First-principles data

FeB-type titanium monosilicide (No. 62) ([100], [010] shear strain component = +3.6%) was studied in PBEsol, where its mean density of states in a window of roughly ±0.2 eV centred on E_F equals 0.318 states/eV per atom.
Within LDA, VPtGeSi (No. 6) (+3% equibiaxial strain in (001)) is found to have a mean density of states in a window of roughly ±0.2 eV centred on E_F of 0.681 states/eV per atom.
PbSi3 (No. 12) was studied in PBEsol (remark: doubtful), where its mean density of states in a window of roughly ±0.2 eV centred on E_F equals 0.076 states/eV per atom.
HfZr2Ti2N5 (R3m) was studied in PBEsol, where its mean density of states in a window of roughly ±0.2 eV centred on E_F equals 0.361 states/eV per atom.
Within PW91, Ti2ZrN3 (No. 71) is found to have a mean density of states in a window of roughly ±0.2 eV centred on E_F of 0.427 states/eV per atom.
Within r2SCAN+D3(BJ), SnHfSe2Te2 (No. 6) (+2.4% equibiaxial strain in (100)) is found to have a mean density of states in a window of roughly ±0.2 eV centred on E_F of 0.280 states/eV per atom and an avg. in-plane stress (+ = tension) of 2.088 GPa.
Within PBE, dicobalt boride (No. 140) ((001) plane strained biaxially by +3%, remaining dimensions unchanged) is found to have a mean density of states in a window of roughly ±0.2 eV centred on E_F of 1.161 states/eV per atom, a spin polarization near E_F of -57.52 %, a largest atomic spin magnetic moment of 1.179 Bohr magnetons and an avg. in-plane stress (+ = tension) of 15.79 GPa. Experimentally, unstrained Co2B (I4/mcm) has an ordered moment of 0.764 μB (for Co, saturation magnetization).
Within r²SCAN, CaMgTi2P4 (P4/mmm) is found to have a mean density of states in a window of roughly ±0.2 eV centred on E_F of 0.273 states/eV per atom, an arithmetic mean of the Voigt and Reuss shear moduli of 56.74 GPa, an isotropic Young's modulus in the Voigt–Reuss–Hill (VRH) scheme of 142.0 GPa, a C11 of 201.6 GPa, a C12 of 37.21 GPa and a C13 of 39.68 GPa.